Calculated properties

At the PBE level, α-Li3AlH6 shows a harmonic average of the effective mass of holes over crystal directions of 1.048 m_e.

At the revPBE level, Pb3ZrHfSnO9 (space group Pm) (remark: doubtful) shows an effective mass of electrons of 0.39 m_e.

According to PBEsol, ScInN2 (space group R-3m, No. 166) (biaxially strained by +2% in the (0001) plane, cell otherwise fixed) (remark: without LO-TO splitting) has a highest phonon wavenumber at q = 0 (without LO–TO splitting) of 578 1/cm.

At the r2SCAN level, RbSrFeO3 (space group Cmce, No. 64) shows a magnetization M of 0.00 μB per atom.

According to PBEsol, wurtzite InAs (sheared by +1.5% between the [1-100] and [11-20] axes) (remark: without LO-TO splitting) has a highest phonon wavenumber at q = 0 (without LO–TO splitting) of 218 1/cm. In experiments on InAs (P63mc), the highest zone-centre phonon is 217.2 cm⁻¹ (nanostructure, 78 K, Raman scattering).

At the LDA level, La2ScAlO6 (space group P4/mmm, No. 123) shows a volume per atom of 11.6 Å^3/atom.

At the PET-MAD-S 1.6 (machine-learned potential) level, CdZnTe2 (space group R3m, No. 160) shows a lowest optical phonon frequency at Γ (imaginary shown as negative) of 37.55 1/cm.

At the PET-MAD-S 1.6+D3(BJ) (machine-learned potential) level, CsCl-type RbI (space group Pm-3m) (+1% biaxial strain in the (001) plane) shows a volume per atom of 42.6 Å^3/atom. In experiments on unstrained RbI (Fm-3m), the volume is 49.21 Å³/atom (diffraction).

According to LDA, TaRuRhCo (space group Pmmm, No. 47) has a density of electronic states g(E) within roughly 0.2 eV on either side of the Fermi level of 0.967 states/eV per atom and a Fermi velocity averaged over the Fermi surface of 3.680 10⁵ m/s.

According to LDA, a sheet of Ge2SeTe (in-plane strain: +2%, biaxial) has an electron affinity of 3.98 eV.

According to PET-MAD-S 1.6 (machine-learned potential), β-Sn3N4 (space group P63/m, No. 176) has a lowest optical phonon frequency at Γ (imaginary shown as negative) of 43.25 1/cm.

At the PBE+U level, SrEr2Fe2O7 (space group I4/mmm, No. 139) shows a volume per atom of 12.4 Å^3/atom.

According to PET-OMat-S (machine-learned potential), Mg4N (space group Pm-3m) (remark: without LO-TO splitting) has a highest phonon wavenumber at q = 0 (without LO–TO splitting) of 392 1/cm.

At the CHGNet 0.3.0 (machine-learned potential) level, delta′-LiAl3 (sheared by +4.5% between the [001] and [110] axes) shows a lowest optical phonon frequency at Γ (imaginary shown as negative) of 129.1 1/cm.

At the optB88-vdW level, Na6SnWO8 (space group P2, No. 3) (remark: doubtful) shows a harmonic average of the effective mass of holes over crystal directions of 2.646 m_e.

At the LDA (VWN) level, Mg2HgO3 (space group P-3m1) (remark: doubtful) shows a harmonic average of the effective mass of holes over crystal directions of 1.036 m_e.

At the HSE06@PBE level, phenacite-type Ge3N4 (+0.5% uniaxial strain parallel to [1-100]) shows a calculated band gap of 3.61 eV.

At the LDA level, Sb2GaP2As (space group P3m1, No. 156) shows a density of electronic states g(E) within roughly 0.2 eV on either side of the Fermi level of 0.213 states/eV per atom.

At the PBE+D3(BJ) level, Mo3WS8 (space group Imm2, No. 44) shows a unit cell dimension a of 3.150 Å, a cell parameter along the b axis of 24.16 Å, a c-axis length of 5.456 Å, a calculated density of 5.823 g/cm^3, a mean nearest-neighbour distance of 2.400 Å and a minimum distance from S to its nearest neighbors of 2.399 Å.

According to LDA, GaInNSb (space group P4/mmm, No. 123) has a volume per atom of 17.9 Å^3/atom.

At the PET-OMat-S+D3(BJ) (machine-learned potential) level, AuGaCl4 (space group C2/m) (at 2 GPa) shows a volume per atom of 22.4 Å^3/atom.

At the PBE0 level, Sn2CSi5 (space group Cmm2) (remark: doubtful: the k-points may have missed a band edge, or a crossing of bands) shows a calculated band gap of 0.42 eV.

At the PBEsol level, CaF2 (space group Fm-3m, No. 225) shows a harmonic average of the effective mass of holes over crystal directions of 1.899 m_e.

According to r2SCAN, α-Zr has a density of electronic states g(E) within roughly 0.2 eV on either side of the Fermi level of 0.840 states/eV per atom.

At the PBE level, O3-NaRhO2 (space group R-3m) shows a volume per atom of 11.2 Å^3/atom. When it is measured, the volume is 10.75 Å³/atom (diffraction).

According to mBJ, Na3MnCPO7 (space group P21/m) (-1.6% uniaxial strain along [010]) has a calculated band gap of 4.75 eV.

According to PET-MAD-S 1.6 (machine-learned potential), BaAg2As2 (space group I4/mmm) (+4.5% uniaxial strain along [100], other dimensions held) has an energy relative to the unstrained structure of 13.46 meV per atom and an axial stress under uniaxial loading (tensile positive) of 3.902 GPa.

According to PBEsol, LuScSi2O7 (space group C2, No. 5) ((100) in-plane biaxial strain of +2.4%) has an energy relative to the unstrained structure of 9.265 meV per atom and an average of the two in-plane principal stresses (tension taken as positive) of 5.169 GPa.

At the optB88-vdW level, Mn2Fe2N (space group Cmmm, No. 65) (uniaxially strained by -2.25% along [001], zero transverse strain) shows a magnetization M of 1.06 μB per atom.

At the PBE level, ZrTa2W3C6 (space group Cm, No. 8) (uniaxially strained by +1.6% along [010], zero transverse strain) shows a mean nearest-neighbour distance of 2.174 Å, a minimum distance from C to its nearest neighbors of 2.100 Å and a maximum distance from C to its first-shell neighbors of 2.359 Å.

According to PBE, KRbFe4As4 (space group Cmmm, No. 65) has a calculated band gap of 0.00 eV.

At the LDA level, ZnTiWO6 (space group Cm) (+1% uniaxial strain along [100]) shows a unit cell dimension a of 9.591 Å, a cell parameter along the b axis of 3.690 Å, a c-axis length of 6.357 Å, a calculated density of 6.381 g/cm^3, a mean nearest-neighbour distance of 1.823 Å and a minimum distance from O to its nearest neighbors of 1.751 Å.